DFT results

rigid-ion Morse (force field) predicts that Zn3MgO4 (Pmm2) (-1% biaxial strain in the (001) plane) has a frequency of the lowest Γ-point optical mode (negative values denote imaginary frequencies) of 91.11 cm⁻¹.
MACE-MPA-0 (machine-learned potential) gives Mg2CdSnO4 (P4mm) a frequency of the lowest Γ-point optical mode (negative values denote imaginary frequencies) of -125.4 cm⁻¹.
PET-MAD-S 1.6 (machine-learned potential) predicts that SnMgN2 (R3m) has a frequency of the lowest Γ-point optical mode (negative values denote imaginary frequencies) of 135.5 cm⁻¹.
PBEsol gives CdAs2O6 (P-31m) (+1.5% biaxial strain in the (0001) plane, other dimensions held) a frequency of the lowest Γ-point optical mode (negative values denote imaginary frequencies) of 123.2 cm⁻¹, an average high-frequency dielectric constant of 4.318, a long-wavelength index of refraction (isotropic average) of 2.078 and an optical birefringence (extraordinary minus ordinary) of -0.181.
SevenNet-l3i5 (machine-learned potential) predicts that ZnPtSi (F-43m) has a frequency of the lowest Γ-point optical mode (negative values denote imaginary frequencies) of 148.5 cm⁻¹.
LDA gives Pb2OF5 (C2/m) a frequency of the lowest Γ-point optical mode (negative values denote imaginary frequencies) of -57.14 cm⁻¹.
PBE+D3(BJ) predicts that InGaTe2 (P63mc) has a frequency of the lowest Γ-point optical mode (negative values denote imaginary frequencies) of 18.53 cm⁻¹.
rVV10 predicts that ScPbPBr2 (P-6m2) (at 4.5 GPa) has a frequency of the lowest Γ-point optical mode (negative values denote imaginary frequencies) of -154.8 cm⁻¹.
SevenNet-l3i5+D3(BJ) (machine-learned potential) predicts that ZrGeSi4N8 (Pm) has a frequency of the lowest Γ-point optical mode (negative values denote imaginary frequencies) of 58.68 cm⁻¹.
PBE predicts that Al4AsSb3 (R3m) has a frequency of the lowest Γ-point optical mode (negative values denote imaginary frequencies) of 44.35 cm⁻¹.
RPBE gives ScGaO3 (R3m) a frequency of the lowest Γ-point optical mode (negative values denote imaginary frequencies) of 90.04 cm⁻¹.
PBEsol gives AlInCu2O4 (C2/m) (+1% biaxial strain in the (001) plane, other dimensions held) a frequency of the lowest Γ-point optical mode (negative values denote imaginary frequencies) of 104.8 cm⁻¹.
PBEsol gives calcite-type InBO3 a frequency of the lowest Γ-point optical mode (negative values denote imaginary frequencies) of 149.5 cm⁻¹, an average high-frequency dielectric constant of 3.693, a long-wavelength index of refraction (isotropic average) of 1.922 and an optical birefringence (extraordinary minus ordinary) of -0.135. In the lab, it shows a refractive index of 1.8488 (in the basal plane, minimum-deviation prism).
PBE+D3(BJ) predicts that PbSrAsBr (Pmm2) has a frequency of the lowest Γ-point optical mode (negative values denote imaginary frequencies) of -30.22 cm⁻¹.
PBE+D3(BJ) predicts that alpha-TiNBr (Pmmn) (+1.5% biaxial strain in the (001) plane, other dimensions held) has a frequency of the lowest Γ-point optical mode (negative values denote imaginary frequencies) of 67.64 cm⁻¹.
PET-MAD-S 1.6 (machine-learned potential) gives Y5GaN6 (Amm2) a frequency of the lowest Γ-point optical mode (negative values denote imaginary frequencies) of -242.2 cm⁻¹.
PET-OMat-S (machine-learned potential) gives Al3CuCo2W2 (Pmmm) (remark: doubtful: it relaxed to a cell whose proportions differ from the given one's by over 8%) a frequency of the lowest Γ-point optical mode (negative values denote imaginary frequencies) of 75.49 cm⁻¹.
PBEsol+D3(BJ) predicts that Ga4Te2SeS (P3m1) has a frequency of the lowest Γ-point optical mode (negative values denote imaginary frequencies) of 25.51 cm⁻¹.
MACE-MPA-0 (machine-learned potential) predicts that NbHf3O8 (P-4m2) has a frequency of the lowest Γ-point optical mode (negative values denote imaginary frequencies) of -40.02 cm⁻¹.
CHGNet 0.3.0 (machine-learned potential) predicts that a sheet of TaS2 (+0.8% biaxial strain in its plane) has a frequency of the lowest Γ-point optical mode (negative values denote imaginary frequencies) of 136.3 cm⁻¹.
EAM (force field) gives L10 NiCu (P4/mmm) (-2.4% biaxial strain in the (001) plane, other dimensions held) a frequency of the lowest Γ-point optical mode (negative values denote imaginary frequencies) of 193.7 cm⁻¹.
PBEsol gives L12 Ni3Pt a frequency of the lowest Γ-point optical mode (negative values denote imaginary frequencies) of 159.7 cm⁻¹.
PET-OMat-S (machine-learned potential) gives CO2 (P6222) a frequency of the lowest Γ-point optical mode (negative values denote imaginary frequencies) of -245.0 cm⁻¹.
LDA gives SbScSeTe2 (R3m) a frequency of the lowest Γ-point optical mode (negative values denote imaginary frequencies) of 46.78 cm⁻¹.
PBEsol predicts that CdZnO2 (Pmc21) (+2.25% biaxial strain in the (010) plane) has a frequency of the lowest Γ-point optical mode (negative values denote imaginary frequencies) of 60.14 cm⁻¹.
rVV10 gives Ga2Ge2Te5 (P-3m1) (on the lattice of Sc2Ge2Te5) a frequency of the lowest Γ-point optical mode (negative values denote imaginary frequencies) of -63.94 cm⁻¹.
PBE predicts that a two-dimensional crystal of SnSb2Te4 (+1.6% biaxial strain in its plane) has a frequency of the lowest Γ-point optical mode (negative values denote imaginary frequencies) of 29.56 cm⁻¹.
PBE gives α-Ga2O3 (R-3c) a frequency of the lowest Γ-point optical mode (negative values denote imaginary frequencies) of 143.4 cm⁻¹.
PET-OMat-S (machine-learned potential) predicts that Sn2ZnMnO6 (R3) has a frequency of the lowest Γ-point optical mode (negative values denote imaginary frequencies) of 104.6 cm⁻¹.
PET-MAD-S 1.6 (machine-learned potential) gives KNa2SbCl6 (P4/m) a frequency of the lowest Γ-point optical mode (negative values denote imaginary frequencies) of -122.8 cm⁻¹.
PBEsol gives Hg2La (P6/mmm) (-3% biaxial strain in the (0001) plane) a frequency of the lowest Γ-point optical mode (negative values denote imaginary frequencies) of 46.36 cm⁻¹.
GFN1-xTB (tight binding) predicts that Al4P2AsSb (P-42m) (-1.2% uniaxial strain along [110]) has a frequency of the lowest Γ-point optical mode (negative values denote imaginary frequencies) of 47.71 cm⁻¹.